DFT results

Crystal  Space group  Case  experiment  Method  Remark  Result
Ta  No. 229  (100)-oriented surface  work function 4.1 eV (single crystal, (100) face, value recommended in a review of measurements)  r²SCAN  -  workfunction 3.77 eV
YGa3N4 (yttrium gallium nitride)  No. 8  -  -  r²SCAN  -  maximum directional lattice thermal conductivity at room temperature from the Boltzmann transport equation with r2SCAN 35.27 W/m·K
La4MgMo2O12 (lanthanum magnesium molybdenum oxide)  No. 2  -  -  Boltzmann equation in r²SCAN+U  without scattering by spins  ratio of maximum to minimum directional lattice thermal conductivity at room temperature from the Boltzmann transport equation with r2SCAN+U 1.40; r2SCAN+U BTE phonon thermal conductivity κ_ph in the direction of poorest heat conduction at room temperature 1.91 W/m·K; Tr(κ_ph)/3 at room temperature from the phonon Boltzmann equation at the r2SCAN+U level 2.38 W/m·K; mean phonon thermal conductivity κ_ph at room temperature and 50 nm grain size calculated using r2SCAN with a Hubbard U correction 1.6 W/m·K
BaMg2P2  P-3m1  (10-12) surface  -  r²SCAN  -  γ_surf 0.72 J m⁻²
Zn2Sn2SbP3  No. 5  -  -  r²SCAN  -  crystal density 4.92 g/cm³; formation energy ΔE_cp relative to the most competing phases 34 meV atom⁻¹; cohesive energy of the solid 2.97 eV atom⁻¹
antiperovskite Sr3GeO  No. 62  -  -  HSE  -  calculated smallest direct gap 0.78 eV; calculated band-gap energy (incl. SOC) 0.74 eV
ordered Cs0.5Li0.5F  No. 15  -  -  HSE  -  calculated smallest direct gap 8.76 eV; calculated band-gap energy (incl. SOC) 8.70 eV
NaCd2InTe4  I-42m  -  -  DD-r²SCANH with spin-orbit coupling  -  E_g^dir − E_g (DD-r2SCANH) 0.00 eV
Mn2CrO6  P-31m  -  -  HSE  -  wavenumber of the most intense infrared band (HSE06) 525 1/cm; IR intensity of the strongest mode (HSE06) 7100 km/mol per formula unit; HSE06 total integrated infrared absorption intensity per unit volume 212.86 km/mol per Å³; fraction of the total IR intensity in the strongest line (HSE06) 41 %; ω_max(Γ) in HSE06 without LO-TO splitting 758 1/cm
CuAlTe2  I-42d  temperature: 300, mass of: Te, mass: 79.0  -  Boltzmann equation in the hybrid HSE06, with Te's mass set to 79  -  κ_C/(κ_P + κ_C) at room temperature (phonon BTE, HSE06, mass substitution on one element) 1.66 %; proportion of heat-carrying phonon scattering due to 4-phonon interactions at room temperature (Peierls-Boltzmann equation, HSE06 hybrid functional, one element assigned a different mass) 12.6 %; MFP above which phonons carry half of the heat at room temperature (HSE06 Boltzmann transport, mass of one element altered) 141.8 nm; a-axis lattice thermal conductivity at room temperature (BTE, HSE06, atomic mass of one element modified) 6.61 W/m·K; HSE06 phonon thermal conductivity in the b direction at room temperature from Boltzmann transport theory with one element's mass artificially altered 6.61 W/m·K; κ_ph parallel to c at room temperature from the Peierls–Boltzmann equation at the HSE06 level, with one element assigned a different mass 7.06 W/m·K
Ru-Zn compound RuZn  No. 129  -  -  r²SCAN  -  crystal density 10.23 g/cm³; formation energy ΔE_cp relative to the most competing phases 44 meV atom⁻¹; cohesive energy of the solid 3.96 eV atom⁻¹; density of states at the Fermi level 0.37 per eV per atom
chi-Fe5C2  -  (11-1)-oriented surface  -  r²SCAN  -  workfunction 4.32 eV
Cu3AsSeS3  No. 8  -  -  r²SCAN  -  E_form -0.26 eV atom⁻¹
AuAsS  No. 4  -  -  r²SCAN+rVV10  -  modulus of rigidity 12 GPa; Young's modulus of elasticity 32 GPa
L21 Cu2HfAl  -  -  -  r²SCAN, from the optical spectrum  -  ω_p,intra 5.82 eV
Cd2Mn3O8 (cadmium manganese oxide)  No. 12  temperature: 300, mass of: Cd, mass: 300.0  -  Boltzmann equation in r²SCAN+U, with Cd's mass set to 300  without scattering by spins  r2SCAN+U phonon thermal conductivity in the b direction at room temperature from the Boltzmann transport equation with one element's atomic mass changed 8.10 W/m·K; c-axis lattice thermal conductivity at room temperature from the Boltzmann transport equation in r2SCAN+U with the atomic mass of one element modified 10.16 W/m·K
Hf2Ta2C3 (hafnium tantalum carbide)  No. 166  spin-orbit: if heavy  -  Ziman's formula (on r²SCAN's electron-phonon coupling, with PBEsol's spin-orbit correction)  -  relative increase in electron-phonon resistivity with temperature at room temperature in r²SCAN (spin-orbit correction included, if any) 0.474 % per K
ScTe5 (scandium telluride)  No. 2  (011)-oriented surface  -  r²SCAN  may be polar  γ_surf 0.18 J m⁻²
Li-Au-Ga compound Li2Au6Ga  No. 136  -  -  r²SCAN  -  crystal density 14.50 g/cm³; formation energy ΔE_cp relative to the most competing phases 3 meV atom⁻¹; cohesive energy of the solid 3.31 eV atom⁻¹; density of states at the Fermi level 0.25 per eV per atom
Sc-Zr-Cu compound Sc3ZrCu2  No. 123  -  -  r²SCAN  the magnetic order is undecided  maximum local moment m_max 0.26 Bohr magnetons; magnetisation μ_0M 0.00 T; abs(P(E_F)) 0.00 %; energy gain of the FM state over the most stable alternative spin configuration -2 meV per magnetic atom
Li3TbTe3  R-3  -  -  r²SCAN  -  crystal density 4.78 g/cm³; formation energy ΔE_cp relative to the most competing phases 22 meV atom⁻¹
MgSi2 (magnesium silicide)  No. 212  (100)-oriented surface  -  r²SCAN  perhaps lowered by a distortion  γ_surf 0.46 J m⁻²
Ag2GeO3  No. 36  (201)-oriented surface  -  r²SCAN  perhaps lowered by a distortion  γ_surf 0.69 J m⁻²
ordered AlSb0.5P0.5  No. 160  -  -  r²SCAN  -  bulk modulus B 68 GPa